Calculated properties

B3LYP gives In3Ce (Pm-3m, No. 221) (remark: in its own antiferromagnetic order) a magnetic moment per atom of 0.00 μB/atom.
Measurements on In2EuAs2 (P63/mmc) find a saturation moment per atom of 1.38 μB (single crystal, in a saturating field, 2 K, magnetization isotherm). revPBE+D3 gives In2EuAs2 (P6_3/mmc, No. 194) a magnetic moment per atom of 1.40 μB/atom.
BEEF-vdW predicts that 1T-titanium(IV) telluride has a magnetic moment per atom of 0.00 μB/atom.
vdW-DF2 predicts that GGG garnet (remark: in its own antiferromagnetic order) has a magnetic moment per atom of 0.00 μB/atom.